Simulation summary

B2 HfCo (Pm3̄m)
functional: DFT (LDA)
lattice constant a: 3.076 Å
observed: a = 3.164 Å (diffraction)

KAg2PS4 (I-42m)
functional: r2SCAN0
computed least direct gap: 3.79 eV

CaF₂ (calcium fluoride) (Fm3̄m)
functional: BEEF-vdW
formation energy: -4.08 eV/atom
observed: formation enthalpy -1228 kJ/mol (298 K)

Li₂In₂GeS₆ (Cc)
functional: SCAN
computed band gap: 2.42 eV
observed: band gap 3.45 eV